## Zn₂Cd₂S₃Te [Pm, No. 6]
AM05 results
remark: doubtful: it includes the strain energy of another functional's geometry
ΔHf: -0.56 eV atom⁻¹

## SnBiSbTe4 [R3m]
r²SCAN results
remark: doubtful: it includes the strain energy of another functional's geometry
ΔHf: -0.22 eV atom⁻¹

## SnPbCs₂I₃Cl₃ [Pmmm, No. 47]
GGA-PBEsol results
remark: doubtful: it includes the strain energy of another functional's geometry
ΔHf: -1.28 eV atom⁻¹

## CsSbO₂ [C2/c, No. 15]
BLYP+D3 results
remark: doubtful: it relaxed to a cell whose proportions differ from the given one's by over 8%
ΔHf: -1.68 eV atom⁻¹

## CdSeO4 [Cmcm]
GGA-PBE results
ΔHf: -0.83 eV atom⁻¹
experimental value: CdSeO4 (phase not stated): formation enthalpy = -151.3 kcal/mol (298 K)

## AgCo₃ [Pm3̄m, No. 221]
WC results
remark: doubtful: it includes the strain energy of another functional's geometry
ΔHf: 0.37 eV atom⁻¹

## Sr6GaN5 [P63/mcm]
SevenNet-0 (machine-learned potential) results
ΔHf: -0.64 eV atom⁻¹

## TiP2O7 [P21]
LDA results
remark: doubtful: it includes the strain energy of another functional's geometry
ΔHf: -2.71 eV atom⁻¹

## HfSrSi₃O₉ [P6̄c2, No. 188]
GGA-PBEsol results
ΔHf: -3.14 eV atom⁻¹

## Ti2SeS [P-6m2]
PET-OMat-S (machine-learned potential) results
ΔHf: -1.26 eV atom⁻¹

## SnHfSi₂O₈ [P1, No. 1]
vdW-DF results
ΔHf: -2.57 eV atom⁻¹

## zincblende GaSb
GGA-PBE results
ΔHf: -0.16 eV atom⁻¹
experimental value: formation enthalpy = -41.9 kJ/mol

## CuZnS2 [P-4m2]
TPSS results
remark: doubtful: it includes the strain energy of another functional's geometry
ΔHf: -0.37 eV atom⁻¹

## PtSnSSe₃ [C2/m, No. 12], two-dimensional (2D) nanosheet, 1 ML
rev-vdW-DF2 results
ΔHf: -0.31 eV atom⁻¹

## ZrHf₂S₄Te₂ [C2/m, No. 12], two-dimensional (2D) nanosheet, 1 ML
r²SCAN results
remark: doubtful: it includes the strain energy of another functional's geometry
ΔHf: -1.53 eV atom⁻¹

## MgGe₃O₄ [P2₁/m, No. 11]
WC results
ΔHf: -1.49 eV atom⁻¹

## ZnHg₄S₅ [R3m, No. 160]
GGA-PBE results
ΔHf: -0.26 eV atom⁻¹

## AlInCu₂O₄ [C2/m, No. 12]
PBE+D3(BJ) results
remark: doubtful: it includes the strain energy of another functional's geometry
ΔHf: -1.50 eV atom⁻¹

## V2NbTa2C5 [Immm]
GGA-PBE results
ΔHf: -0.55 eV atom⁻¹

## TaHfS₂Te₂ [P2/m, No. 10], two-dimensional (2D) nanosheet, 1 ML
r2SCAN+D3(BJ) results
ΔHf: -1.01 eV atom⁻¹

## CdMgCl₄ [C2/m, No. 12], two-dimensional (2D) nanosheet, 1 ML
r²SCAN results
remark: doubtful: it includes the strain energy of another functional's geometry
ΔHf: -1.73 eV atom⁻¹

## Ta2NbVO10 [Pm]
GGA-PBE results
remark: doubtful: it includes the strain energy of another functional's geometry
ΔHf: -2.61 eV atom⁻¹

## Ga₂S₃ [Imm2, No. 44]
r²SCAN results
remark: doubtful: it includes the strain energy of another functional's geometry
ΔHf: -0.80 eV atom⁻¹
experimental value: Ga2S3 (Cc): formation enthalpy = -516.3 kJ/mol, or -1.07 eV/atom (298 K)

## Ag6AsNO8 [P23]
PBE+D3 results
remark: doubtful: it includes the strain energy of another functional's geometry
ΔHf: -0.28 eV atom⁻¹